BaPt2Zn4 [I4/mmm] by HSE06 hybrid DFT => mean density of states in a window of roughly ±0.2 eV centred on E_F 0.370 states/eV per atom, G_VRH 39.82 GPa, Hill Young's modulus E_H 105.2 GPa, C11 153.7 GPa, C12 90.33 GPa, C13 38.76 GPa
CaGa2Te4 [P-42m] by PET-OMat-S (machine-learned potential) (remark: without LO-TO splitting) => top zone-centre optical mode 223 cm⁻¹
Pb2CdSn3Te6 [C2/m] by DFT-LDA (remark: doubtful: it includes the strain energy of another functional's geometry) => formation enthalpy -0.29 eV atom⁻¹
GaAl2As2Bi [Cm] by PET-OMat-S (machine-learned potential) => compression modulus 54 GPa
LaAgCu4 [F-43m] by DFT (PBEsol) => formation enthalpy -0.16 eV atom⁻¹
NaIrF6 [R-3], +1.5% uniaxial strain along [1-100] by DFT (PBEsol) => total magnetic moment per atom 0.25 Bohr magnetons per atom
BiGaO3 [R3c] by DFT (PBEsol) (remark: without LO-TO splitting) => top zone-centre optical mode 661 cm⁻¹
Ba4CaSe5 [R-3m], +1.12% shear strain between [0001] and [1-100] by r2SCAN meta-GGA (remark: without LO-TO splitting) => top zone-centre optical mode 215 cm⁻¹
Fr2CuAgS4 [Amm2] by HSE06 hybrid DFT => ω_max(Γ) of the simulation cell 398.6 cm⁻¹
Ti3Pt2Ga [P4/mmm] by HSEsol => calculated E_g 0.00 eV
AuAlSeS [P-1] by DFT (PBEsol) => compression modulus 74 GPa
La2FeZnO6 [R-3], 20 GPa by CHGNet 0.3.0 (machine-learned potential) => lowest ω_opt(Γ) (< 0 if imaginary) 73.27 cm⁻¹
SrPdCd4 [P-6m2] by HISS+SOC => calculated E_g 0.00 eV
barium digermanide (BaGe2) [R-3m], fixed SrGe2 cell by HSEsol => calculated E_g 0.00 eV [measured: unstrained BaGe2 (orthorhombic, Pnma): band gap = 1.0 eV]
CaCu4P2 [R-3m] by DFT-LDA (remark: doubtful: it includes the strain energy of another functional's geometry) => formation enthalpy -0.45 eV atom⁻¹
Zn6SeTe5 [R3] by DFT-LDA => volume 26.4 Å³ per atom
ilmenite magnesium titanate, uniaxial [1-100] strain of -3.6%, laterally clamped by r2SCAN meta-GGA (remark: without LO-TO splitting) => top zone-centre optical mode 749 cm⁻¹ [measured: unstrained MgTiO3 (R-3): highest zone-centre phonon = 714 cm⁻¹ (powder, 293 K, Raman spectroscopy)]
Pb2SnSTe2 [P3m1], +0.8% (0001) biaxial strain by r2SCAN meta-GGA (remark: without LO-TO splitting) => top zone-centre optical mode 176 cm⁻¹
Ti2NbV3N6 [R3] by DFT (PBEsol) => compression modulus 318 GPa
WIrTiAl [F-43m], fixed NbIrTiAl cell by r2SCAN meta-GGA => lowest ω_opt(Γ) (< 0 if imaginary) 103.6 cm⁻¹
Te4Sb3AsBr4 [Cm], fixed Te4Sb3AsI4 cell by PET-MAD-S 1.6+D3(BJ) (machine-learned potential) => lowest ω_opt(Γ) (< 0 if imaginary) 26.68 cm⁻¹
gallium phosphate (GaPO4) [I-4] by vdW-DF3-opt2 => calculated E_g 4.52 eV [measured: GaPO4 (P3121): band gap = 7.1 eV]
In2Sb2S3Se3 [R3m], +2% biaxial strain in the (0001) plane by TASK => calculated E_g 1.45 eV
Mg2Sc2Pt4B [I4/mmm] by r2SCAN+SOC => formation enthalpy -0.81 eV atom⁻¹
LiSrAs [P4/nmm] by HSE06 hybrid DFT => calculated E_g 1.50 eV
tetragonal CHN by HSE06+D3 => calculated E_g^dir 8.811 eV
Sn4ZnPbS2Te4 [Cm] by r2SCAN meta-GGA => hole effective mass (harmonic mean over directions) 0.466 m0, G_VRH 10.16 GPa, Hill Young's modulus E_H 26.32 GPa, Poisson's ratio (Voigt–Reuss–Hill average) 0.296, longitudinal acoustic velocity (polycrystalline average) 2.459 km/s
TiSTe [P-3m1], -1.5% (0001) biaxial strain by DFT-LDA (remark: without LO-TO splitting) => top zone-centre optical mode 381 cm⁻¹
SrCa5Se6 [C2/m] by HSE06 hybrid DFT => calculated E_g 3.02 eV
NiSn [Cmcm] by HSE06 hybrid DFT => mean density of states in a window of roughly ±0.2 eV centred on E_F 0.327 states/eV per atom, average Fermi velocity 8.940 10⁵ m/s
MgLaScCd [F-43m], under uniaxial strain of +1% in the [100] direction by DFT (PBEsol) => volume 25.7 Å³ per atom
Mo2SnN [R3m] by DFT (PBEsol) (remark: doubtful) => product of resistivity and electron mean free path along the c direction 14.83 10⁻¹⁶ Ω m²